[HISS] orthorhombic BiHgNa2 (space group Cmcm, #63), with the lattice vectors of Na2AuBi (remark: doubtful): DOS within ~0.2 eV of EF = 0.332 states/eV per atom
[r2SCAN] monoclinic Al2Cu2S3Te (space group C2, #5), (100)-plane biaxial strain: +0.75%: energy relative to the unstrained structure = 0.641 meV/atom, average of the two in-plane principal stresses (tension taken as positive) = 0.655 GPa
[r2SCAN] NaLa2TaS3O3 (space group Pc) (remark: doubtful): CBM effective mass = 2.44 mₑ
[HSE06] Rh2ZnAl (space group Fm-3m): theoretical Eg = 0.0 eV
[LDA] tetragonal HgNaPS4 (space group I-4, #82): theoretical Eg = 2.2 eV
[optB86b-vdW] orthorhombic Al3Rh2Ir (space group Cmmm, #65): formation energy = -1.0 eV atom⁻¹
[HSE06] tetragonal Hg4BeSe5 (space group I-4, #82), +2% biaxial strain in (001), no Poisson relaxation: theoretical Eg = 0.5 eV
[r2SCAN+D3(BJ)-ATM] triclinic TiYBr2Cl4 (space group P1, #1): net magnetization = 0.1 μB per atom
[r2SCAN] orthorhombic LiRbBr2 (space group Immm, #71), under uniaxial strain of -1.5% in the [100] direction: energy relative to the unstrained structure = 0.533 meV/atom, uniaxial tensile stress (negative in compression) = -0.362 GPa
[r2SCAN] monoclinic SnAg (space group P2_1/m, #11): formation energy = 0.1 eV atom⁻¹
[r2SCAN] monoclinic SrV2O6 (strontium metavanadate) (space group C2/m, #12), (010)-plane biaxial strain: +1.6%: unit cell dimension a = 9.445 Å, lattice parameter b = 3.620 Å, lattice parameter c = 7.514 Å, density = 3.912 g/cm³, average nearest-neighbor distance ⟨dNN⟩ = 1.800 Å, longest Sr bond length in the first coordination shell = 2.496 Å
[vdW-DF-cx] rhombohedral Sb6GaP3As4 (space group R3m, #160), with the lattice vectors of In6GaP3As4: DOS within ~0.4 eV of EF = 0.453 states/eV per atom
[r2SCAN+rVV10] NbCoPdSi2 (space group I-4m2): net magnetization = 0.2 μB per atom
[PBEsol] TaNb4 (space group I4/m): DOS within ~0.4 eV of EF = 1.377 states/eV per atom, GH = 39.09 GPa, polycrystalline Young's modulus (Hill) = 109.6 GPa, stiffness matrix element C11 = 249.7 GPa, stiffness matrix element C12 = 166.9 GPa, stiffness matrix element C13 = 145.3 GPa
[r2SCAN] monoclinic AgTa (space group C2/m, #12): DOS within ~0.4 eV of EF = 0.850 states/eV per atom, largest normal-mode wavenumber at the simulation cell's Brillouin-zone center = 180.5 cm^-1
[BEEF-vdW] SrPt2Cd3 (space group P6/mmm): formation energy = -0.4 eV atom⁻¹
[r2SCAN] tetragonal RuCr4 (space group I4/m, #87), (001)-plane biaxial strain: +2%: unit cell dimension a = 6.566 Å, lattice parameter c = 2.813 Å, density = 8.464 g/cm³, average nearest-neighbor distance ⟨dNN⟩ = 2.488 Å, minimum first-shell distance around Cr = 2.466 Å, longest Cr bond length in the first coordination shell = 3.053 Å
[HSE06] L12 Ru3Nb, (111)-plane biaxial strain: -1.6%: theoretical Eg = 0.0 eV; vs experimental value: unstrained Ru3Nb (phase not stated): band gap = 0 eV (a metal, no gap)
[AM05] trigonal Zn2SrBa2 (space group P-3m1, #164): DOS within ~0.2 eV of EF = 1.175 states/eV per atom
[B3LYP] monoclinic CdNaRbO2 (space group C2/m, #12): theoretical Eg = 2.7 eV
[LDA] Ti2CP (space group P63/mmc): formation energy = -1.1 eV atom⁻¹
[PBEsol] zincite (zinc oxide), +2.4% biaxial strain in (10-10), no Poisson relaxation (remark: without LO-TO splitting): highest phonon wavenumber at q = 0 (without LO–TO splitting) = 497 cm^-1; vs experimental value: ZnO (P63mc): highest zone-centre phonon = 552 cm⁻¹ (the silent B1 mode, at 10 K, by inelastic neutron scattering, on a single crystal)
[r2SCAN+SOC] monoclinic SrBaRaSe3 (space group C2/m, #12) (remark: doubtful: it includes the strain energy of another functional's geometry): energy of mixing ΔE_mix (reference states: RaSr2Se3 and RaBa2Se3, both in space group P-3m1) = 11.10 meV/atom
[r2SCAN] trigonal Al3InAs2P2 (space group P3m1, #156): density = 3.684 g/cm³, average nearest-neighbor distance ⟨dNN⟩ = 2.419 Å, unit cell dimension a = 4.010 Å, lattice parameter c = 13.19 Å, mean As-site bond distance (CN = 4) = 2.481 Å
[r2SCAN] monoclinic AsSAt (space group P2_1/m, #11): harmonic mean of the directional hole effective masses = 0.536 mₑ
[PBEsol] hexagonal PtScP (space group P-6m2, #187): theoretical Eg = 0.0 eV
[BEEF-vdW] MnCoNi4 (space group Pmm2): volume = 11 Å³/atom
[r2SCAN] tetragonal MoTiN (space group P4/mmm, #123): DOS within ~0.2 eV of EF = 0.792 states/eV per atom, mean carrier speed at the Fermi energy = 4.112 10⁵ m/s, directionally averaged bare plasma frequency = 6.460 eV, basal-plane Drude plasma energy ħω_p = 6.949 eV, ħω_p,c = 5.348 eV, ρ0λ averaged over transport directions = 6.219 10⁻¹⁶ Ω m²
[r2SCAN+rVV10] trigonal Mn3LiS4F2 (space group P-3m1, #164), under uniaxial strain of -2% in the [11-20] direction: theoretical Eg = 0.0 eV
[PBEsol] tetragonal RhWZr2 (space group P4/mmm, #123): room-temperature resistivity = 19 μΩ·cm
[r2SCAN] orthorhombic Ge2Si3 (space group Imm2, #44): unit cell dimension a = 3.907 Å, lattice parameter b = 3.909 Å, lattice parameter c = 27.62 Å, density = 3.614 g/cm³, average nearest-neighbor distance ⟨dNN⟩ = 2.385 Å
[PBEsol] TaPdS2 (space group R-3m): Debye characteristic temperature from elastic data = 318.6 K